Task: estimate the r2SCAN+rVV10 result for the (121) surface of Zn2GeSiAs4 (I-4).
Answer: surface energy 1.0 J/m2

Task: estimate the r2SCAN+rVV10 result for the (0 0 1) LiGa3As2Te2 surface (P-4m2).
Answer: ionization energy 3.4 eV

Q: What does r2SCAN+rVV10 give for Sn2As2Te5 (P-3m1)?
A: The shear modulus is 27 GPa and the Young's modulus is 66 GPa.

Task: estimate the r2SCAN result for lanthanum indium oxide (La2InO2) (I4/mmm).
Answer: calculated band gap 0.2 eV

Q: What does r2SCAN give for the (2 1 2) intermetallic TiZnAl2 surface (P4/mmm)?
A: The work function is 4.3 eV.

In the lab, La (Fm-3m) shows a volume of 37.13 Å³/atom (diffraction).
Q: What does r2SCAN give for fcc lanthanum (Fm-3m)?
A: The volume is 37 Å³/atom.

Q: What does r2SCAN give for the (0 0 1) intermetallic Zr2TiRh3 surface (Immm)?
A: The work function is 3.9 eV.

Task: estimate the r2SCAN result for orthorhombic zinc tantalate.
Answer: bulk modulus 165 GPa

Q: What does r2SCAN give for an O interstitial defect in intermetallic Fe2Co3 (I4/mmm) (remark: with a doubt in its output)?
A: The binding energy of one added O atom is -0.09 eV.

Q: What does r2SCAN give for cerium lead carbide (Ce2PbC2) (C2/c)?
A: The net magnetic moment is 0.0 μB/atom.

Q: What does r2SCAN give for Sr3Ti2O6 (I4/mmm)?
A: The formation energy is -3.2 eV/atom.

Q: What does r2SCAN give for the (112) surface of LaPdAg2 (I4/mmm)?
A: The work function is 3.5 eV.